Relaxed structures from a DFT study of H on F's site in YF3 (Pnma)

They can include metastable forms and reference structures, such as a clean host or a free molecule. Learned potentials proposed many of the starting structures, and made any amorphous part.

A periodic cell (F71HY24, charge -3, atomic moments summing to 0.7 μB), relaxed in r2SCAN with forces of up to 0.16 eV/Å left:
96
Lattice="6.3732 -6.8609 4.3766 -6.3732 -6.8609 -4.3766 6.3732 0 -8.7532" pbc="T T T"
F 2.174 -6.351 -11.442
Y 2.368 -8.541 -10.641
H 2.322 -3.952 -9.78
F 1.074 -7.27 -9.317
Y 5.593 -1.677 -9.076
Y 5.553 -8.564 -9.016
F 3.318 -5.554 -8.864
Y 0.923 -4.888 -8.652
F 3.335 -8.574 -8.357
F 5.31 -10.728 -8.268
F -1.042 -6.384 -8.287
F 5.329 -3.865 -8.254
F 5.464 -6.461 -8.13
F 2.127 -10.702 -7.107
F 6.549 -8.602 -7.059
F 8.526 -6.37 -7.117
F 8.527 -3.816 -7.096
F 0.142 -8.565 -6.964
F 2.181 -3.99 -7.023
F 6.549 -1.685 -6.986
Y 4.021 -12.015 -6.874
F 2.104 -6.471 -6.947
Y 4.051 -5.197 -6.778
F 6.23 -12.045 -6.291
Y 2.358 -8.554 -6.259
F 6.255 -5.03 -6.186
F -0.234 -5.135 -6.094
F 4.173 -0.419 -6.08
F 4.232 -9.884 -6.044
Y 8.563 -8.853 -5.997
F -2.094 -7.3 -6.036
F 4.286 -7.32 -6.028
F 4.211 -2.981 -6.048
F 7.357 -7.156 -5.017
F -3.421 -5.277 -4.97
F 1.017 -9.864 -4.933
F -5.267 -7.276 -4.909
F 0.997 -7.291 -4.856
F 1.012 -3.012 -4.935
F 7.427 -2.957 -4.917
F 3.025 -11.996 -4.822
F 9.428 -5.112 -4.765
F 3.042 -5.153 -4.706
Y 5.506 -1.646 -4.696
Y -0.846 -8.556 -4.627
Y 5.635 -8.641 -4.587
Y 0.836 -12.026 -4.143
Y 0.765 -5.129 -4.099
Y 7.191 -5.095 -4.126
F 3.235 -8.587 -4.006
F -3.049 -8.546 -3.976
F 9.878 -8.525 -4.004
F 11.716 -6.411 -3.899
F 5.316 -6.344 -3.873
F 5.313 -3.808 -3.853
F -1.049 -10.721 -3.827
F 5.3 -10.721 -3.83
F -1.114 -6.398 -3.792
F -1.099 -3.856 -3.812
F 3.458 -1.72 -3.845
F 2.148 -13.326 -2.799
F 2.125 -10.734 -2.782
F 8.461 -6.403 -2.786
F 2.09 -6.395 -2.72
F 2.113 -3.833 -2.731
F 0.137 -8.548 -2.609
F 0.201 -1.681 -2.597
Y 4.033 -12.029 -2.509
Y 3.998 -5.123 -2.504
F 6.247 -8.495 -2.397
Y 8.535 -8.641 -2.202
Y -2.395 -5.053 -2.237
Y 2.354 -8.564 -1.911
Y 2.39 -1.703 -1.929
F -0.113 -12.05 -1.85
F -0.14 -5.118 -1.766
F 6.214 -5.115 -1.818
F -2.131 -9.857 -1.662
F 4.187 -9.891 -1.656
F -2.097 -7.312 -1.658
F 4.19 -7.23 -1.71
F -2.007 -2.924 -1.711
F 4.238 -3.019 -1.609
F 0.973 -9.87 -0.669
F 1.054 -7.272 -0.586
F 7.421 -7.288 -0.57
F 1.091 -2.988 -0.54
F 3.049 -5.11 -0.416
Y 5.479 -8.568 -0.252
Y 0.867 -11.982 0.218
F 3.32 -8.485 0.26
Y 0.869 -5.139 0.296
F 5.31 -6.406 0.473
F 2.324 -10.638 1.222
Y 4.013 -5.181 1.914
F 4.308 -7.253 2.684

A periodic cell (F143HY48), relaxed in r2SCAN:
192
Lattice="0 -13.7217 0 12.7464 -6.8609 0 0 -6.8609 13.1298" pbc="T T T"
Y 0.834 -12.009 0.268
Y 7.214 -12.007 0.269
Y 0.839 -5.148 0.271
Y 7.207 -5.145 0.27
F 3.329 -15.437 0.382
F 9.701 -15.439 0.384
F 3.326 -8.587 0.387
F 9.702 -8.575 0.384
F 11.691 -20.151 0.522
F 11.688 -17.585 0.516
F 5.323 -13.289 0.52
F 11.696 -13.293 0.525
F 5.324 -10.726 0.521
F 11.694 -10.726 0.524
F 5.318 -6.429 0.525
F 5.318 -3.864 0.525
F 8.501 -17.585 1.663
F 2.136 -13.288 1.656
F 8.508 -13.289 1.663
F 2.119 -10.732 1.685
F 8.508 -10.724 1.663
F 2.127 -6.433 1.667
F 8.502 -6.428 1.662
F 2.133 -3.864 1.662
F 6.518 -15.436 1.802
F 0.142 -8.589 1.813
F 6.517 -8.576 1.802
F 0.142 -1.715 1.799
Y 10.39 -18.866 1.911
Y 4.03 -12.007 1.912
Y 10.4 -12.007 1.919
Y 4.02 -5.152 1.919
Y 2.351 -15.436 2.457
Y 8.73 -15.437 2.466
Y 2.342 -8.594 2.478
Y 8.726 -8.576 2.458
F 12.604 -18.859 2.561
F 6.236 -12.008 2.572
F 12.609 -12.005 2.575
F 6.23 -5.148 2.576
F 4.241 -16.72 2.712
F 10.616 -16.725 2.707
F 4.244 -14.153 2.709
F 10.619 -14.154 2.707
F 4.247 -9.864 2.71
F 10.618 -9.855 2.713
F 4.24 -7.298 2.717
F 10.614 -7.289 2.711
F 1.057 -14.146 3.841
H 1.035 -9.823 3.828
F 1.055 -2.993 3.85
F 7.427 -16.72 3.853
F 7.428 -14.153 3.853
F 7.43 -9.857 3.851
F 1.063 -7.301 3.856
F 7.429 -7.292 3.852
F 9.423 -18.864 3.993
F 3.052 -11.999 3.985
F 9.421 -12.005 3.991
F 3.043 -5.143 3.993
Y 5.538 -15.437 4.102
Y 11.929 -15.444 4.096
Y 5.54 -8.575 4.1
Y 11.914 -8.565 4.104
Y 7.211 -18.867 4.649
Y 0.842 -11.977 4.62
Y 7.212 -12.006 4.648
Y 0.836 -5.139 4.649
F 3.329 -15.432 4.759
F 9.704 -15.444 4.761
F 3.322 -8.581 4.754
F 9.704 -8.573 4.761
F 11.697 -20.136 4.893
F 5.32 -17.583 4.902
F 11.712 -17.575 4.892
F 5.32 -13.288 4.899
F 11.702 -13.284 4.9
F 5.322 -10.721 4.901
F 11.694 -10.717 4.901
F 5.319 -6.428 4.902
F 8.508 -20.15 6.039
F 2.132 -17.579 6.04
F 8.507 -17.588 6.042
F 2.131 -13.274 6.032
F 8.507 -13.289 6.039
F 2.128 -10.705 6.01
F 8.507 -10.724 6.039
F 2.133 -6.422 6.041
F 0.142 -15.432 6.177
F 6.513 -15.435 6.178
F 0.147 -8.574 6.177
F 6.513 -8.575 6.178
Y 4.024 -18.862 6.294
Y 10.403 -18.87 6.294
Y 4.023 -12.005 6.289
Y 10.4 -12.008 6.291
Y 2.348 -15.427 6.83
Y 8.726 -15.438 6.83
Y 2.349 -8.569 6.836
Y 8.724 -8.576 6.834
F 6.233 -18.867 6.949
F 12.605 -18.859 6.949
F 6.231 -12.007 6.948
F 12.607 -12.002 6.952
F 10.617 -21.016 7.086
F 4.24 -16.713 7.087
F 10.62 -16.722 7.086
F 10.616 -14.154 7.092
F 4.239 -14.15 7.088
F 4.237 -9.858 7.085
F 10.615 -9.857 7.088
F 4.243 -7.291 7.087
F 7.427 -21.015 8.226
F 1.055 -16.716 8.227
F 7.427 -16.719 8.225
F 1.053 -14.151 8.225
F 7.427 -14.154 8.226
F 1.054 -9.857 8.224
F 7.427 -9.858 8.226
F 1.05 -7.291 8.229
F 3.045 -18.865 8.368
F 9.42 -18.868 8.366
F 3.041 -12.002 8.36
F 9.419 -12.006 8.366
Y 11.91 -22.297 8.48
Y 5.537 -15.436 8.479
Y 11.907 -15.437 8.486
Y 5.536 -8.576 8.479
Y 0.837 -18.864 9.025
Y 7.212 -18.867 9.021
Y 0.835 -12.005 9.02
Y 7.21 -12.007 9.021
F 9.702 -22.297 9.136
F 3.329 -15.435 9.138
F 9.701 -15.439 9.137
F 3.33 -8.574 9.139
F 11.692 -24.444 9.277
F 5.321 -20.15 9.276
F 11.692 -20.151 9.278
F 5.32 -17.585 9.274
F 11.692 -17.583 9.281
F 5.319 -13.289 9.277
F 11.693 -13.287 9.279
F 5.318 -10.725 9.274
F 2.133 -20.148 10.416
F 8.507 -20.15 10.414
F 2.133 -17.584 10.417
F 8.505 -17.585 10.416
F 2.133 -13.289 10.414
F 8.505 -13.289 10.415
F 2.132 -10.723 10.414
F 8.504 -10.724 10.414
F 6.514 -22.297 10.553
F 0.143 -15.439 10.555
F 6.514 -15.436 10.553
F 0.142 -8.577 10.556
Y 4.026 -18.866 10.668
Y 10.397 -18.867 10.671
Y 4.024 -12.006 10.669
Y 10.395 -12.006 10.669
Y 8.722 -22.298 11.21
Y 2.351 -15.437 11.214
Y 8.72 -15.437 11.211
Y 2.351 -8.576 11.212
F 12.604 -25.728 11.325
F 6.234 -18.868 11.325
F 12.605 -18.868 11.327
F 6.232 -12.006 11.325
F 10.613 -23.579 11.462
F 4.241 -21.013 11.468
F 10.614 -21.016 11.465
F 4.244 -16.72 11.463
F 10.612 -16.719 11.467
F 4.24 -14.154 11.468
F 10.613 -14.154 11.466
F 4.243 -9.858 11.465
F 7.426 -23.581 12.602
F 7.429 -21.016 12.604
F 1.053 -16.722 12.608
F 7.427 -16.72 12.604
F 1.051 -14.157 12.605
F 7.425 -14.155 12.605
F 1.055 -9.859 12.604
F 1.053 -7.293 12.603
F 3.045 -18.856 12.749
F 9.421 -18.869 12.745
F 3.045 -12.008 12.744
F 9.415 -12.007 12.743
Y 5.538 -22.299 12.859
Y 11.906 -22.3 12.854
Y 5.533 -15.437 12.861
Y 11.909 -15.439 12.857

A periodic cell (F143HY48, charge +2), relaxed in r2SCAN:
192
Lattice="0 -13.7217 0 12.7464 -6.8609 0 0 -6.8609 13.1298" pbc="T T T"
Y 0.916 -12.008 0.155
Y 7.223 -12.009 0.27
Y 0.848 -5.149 0.275
Y 7.203 -5.145 0.252
F 9.729 -15.456 0.372
F 3.321 -15.431 0.383
F 3.373 -8.561 0.412
F 9.726 -8.565 0.399
F 5.326 -13.289 0.533
F 11.698 -10.765 0.519
F 5.339 -10.724 0.534
F 5.331 -6.426 0.516
F 5.322 -3.859 0.517
F 11.792 -20.078 0.622
F 11.757 -17.501 0.606
F 11.74 -13.397 0.58
F 8.488 -17.582 1.648
F 2.103 -13.263 1.657
F 8.531 -13.301 1.661
F 2.188 -10.689 1.694
F 8.525 -10.737 1.667
F 2.148 -6.456 1.694
F 8.499 -6.417 1.669
F 2.139 -3.877 1.666
F 6.501 -15.434 1.798
F 6.544 -8.575 1.806
F 0.144 -1.73 1.812
Y 10.334 -18.856 1.886
Y 4.049 -12.019 1.938
Y 10.408 -12.027 1.922
Y 4.052 -5.122 1.916
Y 2.353 -15.445 2.448
Y 8.693 -15.437 2.433
Y 8.736 -8.581 2.46
Y 2.509 -8.524 2.474
F 6.247 -12.01 2.58
F 12.624 -12.025 2.571
H 0.118 -10.59 2.608
F 6.241 -5.141 2.571
F 12.726 -18.575 2.656
F 4.242 -16.711 2.715
F 4.222 -14.15 2.727
F 10.654 -14.203 2.732
F 4.303 -9.853 2.728
F 10.629 -9.868 2.707
F 0.331 -9.455 2.698
F 4.319 -7.276 2.722
F 10.63 -7.269 2.709
F 10.556 -16.744 2.812
F 7.415 -16.722 3.841
F 1.039 -14.162 3.848
F 7.411 -14.148 3.843
F 0.966 -7.406 3.801
F 7.448 -9.861 3.861
F 7.451 -7.292 3.863
F 1.066 -3.007 3.852
F 9.453 -18.852 4.012
F 2.98 -12.005 3.998
F 9.434 -12.021 3.995
F 3.048 -5.174 3.978
Y 5.531 -15.434 4.126
Y 5.592 -8.58 4.132
Y 11.9 -8.613 4.105
Y 11.722 -15.365 4.345
Y 7.229 -12.015 4.649
Y 0.859 -5.152 4.637
Y 7.21 -18.858 4.651
F 3.259 -8.608 4.693
F 3.32 -15.439 4.781
F 9.575 -15.405 4.783
F 9.711 -8.576 4.758
F 11.669 -20.145 4.884
F 5.311 -17.593 4.9
F 11.945 -17.548 4.896
F 5.309 -13.276 4.909
F 11.684 -13.229 4.914
Y 0.871 -12.195 4.854
F 5.329 -10.726 4.913
F 11.713 -10.721 4.916
F 5.333 -6.441 4.913
F 2.096 -10.678 5.941
F 8.511 -20.142 6.046
F 2.143 -17.609 6.047
F 8.516 -10.717 6.048
F 2.138 -6.46 6.01
F 8.511 -17.576 6.052
F 2.202 -13.327 6.126
F 8.512 -13.278 6.07
F 0.173 -15.4 6.176
F 6.521 -15.436 6.193
F 0.195 -8.552 6.196
F 6.523 -8.586 6.198
Y 4.037 -18.878 6.297
Y 10.379 -18.867 6.296
Y 4.074 -12.004 6.334
Y 10.399 -11.98 6.326
Y 8.731 -8.571 6.844
F 6.242 -18.866 6.948
Y 2.383 -15.485 6.881
Y 8.699 -15.429 6.885
Y 2.371 -8.569 6.878
F 12.621 -18.934 6.963
F 10.668 -16.701 7.002
F 10.649 -14.181 7.043
F 6.248 -12.006 6.959
F 12.618 -12.019 6.957
F 10.623 -21.001 7.084
F 4.263 -16.74 7.104
F 4.275 -14.171 7.11
F 4.233 -9.861 7.076
F 10.631 -9.84 7.082
F 4.253 -7.306 7.076
F 7.434 -21.019 8.234
F 1.055 -16.729 8.241
F 7.425 -16.719 8.248
F 1.058 -9.89 8.214
F 7.436 -9.859 8.243
F 1.069 -7.303 8.25
F 1.071 -14.172 8.264
F 7.423 -14.152 8.257
F 3.045 -18.872 8.376
F 9.428 -18.849 8.356
F 3.029 -12.002 8.368
F 9.426 -12.014 8.387
Y 11.915 -22.292 8.469
Y 5.54 -15.44 8.511
Y 11.926 -15.445 8.506
Y 5.547 -8.579 8.484
Y 0.84 -18.871 9.021
Y 7.212 -18.869 9.023
Y 7.203 -12.006 9.039
F 9.706 -22.301 9.128
F 3.328 -15.458 9.148
F 9.716 -15.444 9.119
Y 0.837 -12.026 9.072
F 3.327 -8.579 9.129
F 11.692 -24.446 9.27
F 5.32 -20.153 9.267
F 11.691 -20.159 9.288
F 5.324 -17.589 9.287
F 11.69 -17.593 9.265
F 5.311 -13.285 9.285
F 11.692 -13.299 9.275
F 5.307 -10.727 9.266
F 2.125 -20.136 10.443
F 8.503 -20.142 10.408
F 8.516 -17.577 10.415
F 8.516 -13.3 10.426
F 2.131 -10.735 10.433
F 8.493 -10.737 10.427
F 2.117 -17.59 10.461
F 2.131 -13.298 10.459
F 6.498 -22.296 10.554
F 0.129 -15.442 10.585
F 6.529 -15.439 10.579
Y 10.386 -12.02 10.641
F 0.15 -8.59 10.556
Y 4.039 -18.872 10.661
Y 10.388 -18.854 10.661
Y 4.03 -12.008 10.684
Y 8.682 -22.299 11.177
Y 2.383 -15.437 11.222
Y 8.743 -15.437 11.223
Y 2.356 -8.584 11.209
F 12.588 -25.704 11.325
F 6.24 -18.87 11.327
F 12.599 -18.9 11.343
F 6.238 -12.006 11.317
F 10.595 -23.596 11.438
F 10.589 -21.017 11.437
F 4.24 -21.015 11.463
F 4.248 -16.722 11.477
F 10.632 -16.71 11.468
F 4.257 -14.163 11.469
F 10.642 -14.135 11.506
F 4.242 -9.862 11.468
F 7.426 -23.576 12.598
F 7.436 -21.019 12.604
F 7.462 -16.723 12.612
F 7.456 -14.151 12.611
F 1.053 -9.864 12.612
F 1.053 -7.301 12.59
Y 11.87 -22.302 12.702
F 9.448 -18.887 12.749
F 1.072 -16.68 12.661
F 1.067 -14.205 12.676
F 3.092 -18.861 12.756
F 3.049 -12.024 12.765
F 9.464 -11.999 12.773
Y 5.533 -22.29 12.859
Y 5.577 -15.443 12.853
Y 11.918 -15.442 12.882

A periodic cell (F143HY48, charge -2), relaxed in r2SCAN with forces of up to 0.12 eV/Å left:
192
Lattice="0 -13.7217 0 12.7464 -6.8609 0 0 -6.8609 13.1298" pbc="T T T"
Y 0.811 -12.016 0.288
Y 7.206 -12.008 0.273
Y 0.826 -5.156 0.294
Y 7.188 -5.143 0.281
F 3.324 -15.44 0.404
F 9.687 -15.431 0.39
F 3.307 -8.609 0.357
F 9.681 -8.571 0.382
F 11.621 -20.152 0.451
F 11.68 -17.572 0.537
F 11.648 -13.244 0.488
F 5.313 -10.733 0.529
F 11.665 -10.706 0.523
F 5.305 -6.422 0.522
F 5.327 -13.293 0.551
F 5.313 -3.866 0.554
F 8.498 -6.429 1.649
F 8.483 -17.576 1.663
F 2.16 -13.299 1.65
F 8.495 -13.281 1.665
F 2.137 -10.768 1.689
F 8.509 -10.716 1.655
F 0.169 -8.393 1.663
F 2.132 -6.422 1.659
F 2.123 -3.855 1.681
F 6.524 -15.438 1.811
F 6.525 -8.578 1.801
F 0.129 -1.695 1.795
Y 10.38 -18.854 1.91
Y 4.025 -12.004 1.919
Y 10.393 -12.008 1.935
Y 3.993 -5.178 1.93
F 12.571 -19.069 2.466
Y 2.339 -15.424 2.48
Y 8.766 -15.424 2.501
Y 8.738 -8.574 2.463
F 6.236 -11.995 2.576
F 12.585 -11.944 2.554
F 6.226 -5.157 2.579
F 4.236 -16.722 2.716
F 10.59 -16.734 2.724
F 4.242 -14.151 2.728
F 10.616 -14.128 2.716
F 4.24 -9.869 2.714
F 10.615 -9.835 2.724
Y 2.228 -8.667 2.654
F 4.245 -7.3 2.685
F 10.596 -7.281 2.708
H 0.505 -10.065 3.221
F 1.074 -14.15 3.841
F 7.448 -9.861 3.842
F 7.449 -7.283 3.841
F 0.986 -7.161 3.782
F 7.421 -16.721 3.857
F 7.415 -14.149 3.852
F 1.037 -2.972 3.859
F 9.395 -18.876 3.984
F 9.393 -11.984 3.993
F 3.06 -11.939 3.989
F 3.037 -5.133 4.006
Y 11.925 -22.219 4.116
Y 5.535 -15.447 4.102
Y 5.562 -8.566 4.06
Y 12.005 -15.509 4.173
Y 0.845 -11.739 4.529
Y 0.787 -5.1 4.647
Y 7.201 -18.863 4.655
Y 7.194 -12.004 4.654
F 3.341 -15.461 4.761
F 9.667 -15.436 4.782
F 3.491 -8.48 4.758
F 9.701 -8.55 4.775
F 11.71 -20.091 4.898
F 5.31 -17.589 4.912
F 5.311 -13.296 4.904
F 11.661 -13.226 4.922
F 5.331 -10.723 4.913
F 11.664 -10.665 4.917
F 5.333 -6.419 4.893
F 11.626 -17.568 4.965
F 2.112 -17.574 6.043
F 8.484 -17.601 6.046
F 2.165 -13.336 6.006
F 8.469 -13.27 6.035
F 8.486 -10.709 6.043
F 2.052 -6.404 6.003
F 8.49 -20.153 6.051
F 0.12 -15.432 6.199
F 6.499 -15.444 6.178
F 2.122 -10.91 6.219
F 6.509 -8.567 6.157
Y 3.985 -18.906 6.29
Y 10.394 -18.873 6.316
Y 4.018 -12.034 6.323
Y 10.375 -11.999 6.297
F 12.594 -15.29 6.387
Y 2.116 -8.667 6.525
Y 2.342 -15.418 6.826
Y 8.708 -15.434 6.828
Y 8.699 -8.573 6.85
F 6.204 -18.878 6.96
F 12.534 -18.853 7.021
F 6.229 -12.01 6.962
F 12.57 -11.972 6.973
F 10.602 -21.022 7.094
F 4.221 -16.735 7.101
F 4.256 -14.173 7.106
F 4.169 -9.86 7.077
F 10.588 -9.854 7.112
F 4.158 -7.29 7.083
F 10.542 -16.731 7.159
F 10.502 -14.102 7.173
F 7.393 -21.019 8.227
F 1.048 -16.714 8.232
F 7.409 -16.731 8.226
F 7.41 -14.157 8.228
F 1.045 -14.146 8.228
F 7.392 -9.853 8.223
F 1.013 -9.843 8.229
F 1.051 -7.284 8.253
F 3.031 -18.857 8.376
F 9.402 -18.892 8.389
F 3.071 -12.049 8.428
F 9.393 -11.973 8.385
Y 5.442 -8.575 8.437
Y 11.909 -22.297 8.484
Y 5.52 -15.45 8.492
Y 11.877 -15.413 8.526
Y 7.187 -18.881 9.026
Y 0.833 -11.985 9.01
Y 7.187 -12.001 9.032
Y 0.835 -5.164 9.018
F 9.684 -22.291 9.142
F 3.321 -15.437 9.158
F 9.658 -15.439 9.178
F 11.686 -24.439 9.291
F 11.688 -20.154 9.295
F 5.295 -20.146 9.283
F 5.309 -17.593 9.287
F 11.674 -17.578 9.314
F 5.32 -13.299 9.296
F 11.674 -13.269 9.299
F 5.299 -10.732 9.278
F 3.424 -8.582 9.32
F 8.482 -20.153 10.421
F 2.121 -20.142 10.448
F 2.121 -17.584 10.422
F 8.48 -17.593 10.423
F 2.115 -13.293 10.421
F 8.481 -13.278 10.424
F 2.115 -10.719 10.427
F 8.482 -10.716 10.418
F 6.489 -22.297 10.553
F 0.128 -15.446 10.558
F 6.499 -15.443 10.558
F 0.127 -8.569 10.604
Y 4.006 -18.873 10.675
Y 10.386 -18.866 10.675
Y 4.001 -12.007 10.668
Y 10.379 -11.999 10.676
Y 8.694 -22.297 11.208
Y 2.344 -15.438 11.249
Y 8.693 -15.437 11.221
Y 2.355 -8.578 11.237
F 12.587 -25.727 11.337
F 6.218 -18.875 11.336
F 12.588 -18.852 11.337
F 6.215 -11.998 11.336
F 10.584 -14.165 11.445
F 10.587 -23.58 11.469
F 4.237 -20.992 11.527
F 10.586 -21.015 11.457
F 4.247 -16.728 11.458
F 10.585 -16.72 11.476
F 4.234 -14.15 11.472
F 4.236 -9.883 11.521
F 7.41 -23.583 12.602
F 7.416 -21.016 12.607
F 1.033 -16.733 12.606
F 7.399 -16.719 12.612
F 7.397 -14.155 12.608
F 1.028 -14.122 12.558
F 1.048 -9.863 12.628
F 1.043 -7.289 12.63
F 3.034 -18.854 12.75
F 9.39 -18.863 12.735
F 3.029 -12.001 12.746
F 9.388 -11.993 12.738
Y 5.531 -22.305 12.872
Y 11.9 -22.277 12.857
Y 5.487 -15.436 12.885
Y 11.899 -15.438 12.851

A periodic cell (F143HY48, charge -4), relaxed in r2SCAN:
192
Lattice="0 -13.7217 0 12.7464 -6.8609 0 0 -6.8609 13.1298" pbc="T T T"
F 3.328 -8.402 0.214
Y 0.872 -11.969 0.293
Y 7.123 -12.011 0.312
Y 0.838 -5.146 0.302
Y 7.192 -5.14 0.281
F 11.624 -20.145 0.42
F 3.317 -15.42 0.389
F 9.676 -15.435 0.384
F 9.681 -8.575 0.371
F 11.681 -17.572 0.534
F 5.311 -13.311 0.542
F 11.632 -13.218 0.471
F 5.279 -10.734 0.537
F 11.669 -10.689 0.521
F 5.319 -6.4 0.482
F 5.323 -3.856 0.555
F 2.461 -10.571 1.072
F 8.498 -17.576 1.645
F 8.514 -6.431 1.628
F 8.485 -13.283 1.655
F 2.17 -13.241 1.687
F 8.497 -10.713 1.659
F 0.122 -8.381 1.663
F 2.124 -6.315 1.655
F 2.138 -3.803 1.659
F 6.547 -15.447 1.81
F 6.588 -8.543 1.769
F 0.148 -1.682 1.796
Y 10.403 -18.869 1.898
Y 10.374 -11.998 1.903
Y 3.994 -5.186 1.921
Y 3.915 -11.869 2.207
F 12.534 -19.121 2.461
Y 2.369 -15.402 2.491
Y 8.766 -15.428 2.488
F 12.568 -11.944 2.544
Y 8.752 -8.578 2.459
F 6.263 -11.991 2.604
F 6.261 -5.149 2.566
F 4.252 -16.73 2.722
F 10.591 -16.735 2.716
F 4.281 -14.189 2.731
F 10.602 -14.121 2.699
F 10.623 -9.849 2.718
F 4.399 -9.744 2.655
F 10.602 -7.309 2.676
F 4.332 -7.232 2.688
Y 2.201 -8.953 2.752
H 0.478 -10.078 3.067
F 7.439 -16.725 3.848
F 7.46 -14.16 3.839
F 7.454 -9.842 3.847
F 7.478 -7.267 3.834
F 0.998 -7.185 3.781
F 1.06 -2.989 3.848
F 1.103 -14.176 3.874
F 9.401 -18.867 3.953
F 9.409 -11.982 3.983
F 3.065 -5.121 4.016
Y 11.947 -22.221 4.115
Y 12.017 -15.516 4.127
Y 5.553 -15.448 4.102
Y 5.582 -8.525 4.057
F 3.286 -12.405 4.302
Y 1.074 -11.629 4.328
Y 7.227 -18.854 4.649
Y 7.209 -11.995 4.647
Y 0.812 -5.135 4.61
F 3.366 -15.474 4.79
F 9.674 -15.453 4.773
F 9.703 -8.578 4.766
F 3.516 -8.449 4.751
F 11.617 -20.192 4.904
F 5.332 -17.592 4.907
F 11.712 -17.602 4.939
F 11.663 -13.24 4.906
F 5.325 -10.747 4.884
F 11.688 -10.682 4.91
F 5.374 -6.407 4.913
F 5.462 -13.359 4.997
F 8.512 -20.156 6.032
F 2.112 -17.596 6.04
F 8.515 -17.604 6.033
F 8.494 -13.278 6.024
F 8.504 -10.714 6.035
F 2.07 -6.419 5.99
F 0.121 -15.453 6.219
F 6.538 -15.497 6.181
F 2.147 -13.391 6.214
F 2.126 -10.947 6.225
F 6.523 -8.579 6.157
Y 3.993 -18.913 6.271
Y 10.454 -18.887 6.271
F 12.608 -15.332 6.338
Y 10.393 -12.002 6.279
Y 4.038 -12.084 6.371
Y 2.125 -8.713 6.465
Y 8.731 -15.447 6.821
Y 8.714 -8.575 6.837
Y 2.345 -15.447 6.856
F 6.227 -18.867 6.955
F 6.268 -11.979 6.97
F 12.569 -11.992 6.964
F 10.588 -21.038 7.126
F 4.241 -16.761 7.1
F 10.565 -16.732 7.141
F 4.309 -14.219 7.11
F 4.187 -9.876 7.064
F 10.594 -9.868 7.108
F 4.179 -7.297 7.071
F 12.455 -18.894 7.156
F 10.528 -14.11 7.154
F 7.411 -21.021 8.207
F 1.036 -16.744 8.225
F 7.441 -16.738 8.225
F 7.432 -14.162 8.21
F 1.019 -9.861 8.22
F 7.415 -9.854 8.217
F 1.031 -7.298 8.193
F 3.042 -18.866 8.349
F 1.034 -14.192 8.309
F 9.411 -18.885 8.376
F 9.41 -11.983 8.37
Y 5.454 -8.584 8.42
Y 11.906 -22.302 8.491
Y 5.549 -15.467 8.489
Y 11.899 -15.43 8.502
F 3.089 -12.055 8.472
Y 7.21 -18.887 9.013
Y 0.828 -12.005 9.033
Y 7.215 -11.999 9.024
Y 0.838 -5.181 9.004
F 3.334 -15.448 9.142
F 9.681 -22.312 9.15
F 5.316 -20.153 9.249
F 9.674 -15.441 9.17
F 11.684 -24.453 9.29
F 11.665 -20.168 9.337
F 5.335 -17.594 9.276
F 11.675 -17.563 9.344
F 5.354 -13.284 9.25
F 11.675 -13.284 9.287
F 5.323 -10.731 9.271
F 3.438 -8.621 9.303
F 2.127 -20.208 10.339
F 8.488 -20.16 10.405
F 2.131 -17.585 10.373
F 8.489 -17.592 10.417
F 2.136 -13.292 10.447
F 8.502 -13.287 10.408
F 2.123 -10.716 10.433
F 8.502 -10.725 10.414
F 6.516 -22.303 10.522
F 6.532 -15.454 10.531
F 0.115 -15.417 10.535
Y 4.005 -18.894 10.643
F 0.135 -8.562 10.588
Y 10.382 -18.866 10.686
Y 4.025 -12.005 10.665
Y 10.402 -12.006 10.681
Y 8.693 -22.302 11.209
Y 8.698 -15.446 11.229
Y 2.369 -8.573 11.236
F 12.607 -25.753 11.317
F 6.219 -18.884 11.322
F 12.592 -18.849 11.335
Y 2.354 -15.429 11.251
F 6.245 -11.994 11.316
F 4.314 -14.151 11.368
F 10.588 -14.171 11.438
F 10.591 -23.582 11.469
F 4.278 -21.035 11.46
F 10.565 -21.013 11.475
F 4.242 -16.746 11.452
F 10.587 -16.719 11.486
F 4.256 -9.887 11.521
F 2.914 -19.06 12.508
F 0.939 -16.711 12.484
F 7.408 -23.58 12.593
F 7.418 -21.014 12.596
F 7.388 -16.73 12.602
F 7.4 -14.152 12.584
F 1.006 -14.106 12.55
F 1.046 -9.858 12.612
F 1.046 -7.292 12.631
F 9.36 -18.853 12.737
F 3.045 -11.991 12.722
F 9.387 -11.995 12.719
Y 5.525 -22.277 12.892
Y 11.897 -22.264 12.863
Y 5.476 -15.444 12.897
Y 11.914 -15.421 12.852
